orthorhombic NbTiO4 (space group #65), (100) surface plane, 13.2 Å slab
functional: SevenNet-l3i5 (machine-learned potential)
surface energy: 0.61 J/m²

rhombohedral BiSbSTe2 (space group #160), 2D sheet, 2L
functional: LDA
remark: doubtful
electron affinity: 4.37 eV

FeB-type LaSi (space group Pnma), neutral Si vacancy, 32-atom cell
functional: PBEsol
density of states within about 0.4 eV of the Fermi level: 0.876 states/eV per atom

monoclinic PbCu7AgN3 (space group #8), dopants far apart
functional: PBEsol
calculated gap between filled and empty levels: 0.000 eV

cubic PtCu3 (space group #221), (111) surface plane, 8.6 Å slab
functional: MACE-MPA-0 (machine-learned potential)
surface energy: 1.30 J/m²

4H-germanium, (0001) surface plane, H-passivated thin film, t = 19.7 Å
functional: PBE
surface energy relative to the bulk and H2 molecules: 0.288 J/m²

NaLi3Nb4O12 (space group C2)
functional: PBEsol
shear modulus (Hill average): 32.28 GPa
Young's modulus (Hill average): 83.63 GPa
highest zone-centre vibration of the computed cell: 811.1 cm⁻¹
Poisson's ratio (Hill average): 0.295
longitudinal speed of sound in a polycrystal: 5.162 km/s
transverse speed of sound in a polycrystal: 2.782 km/s

normal spinel magnesium indium sulfide
functional: PBEsol
volume: 22.2 Å³ per atom
experiment: volume 21.80 Å³/atom (diffraction)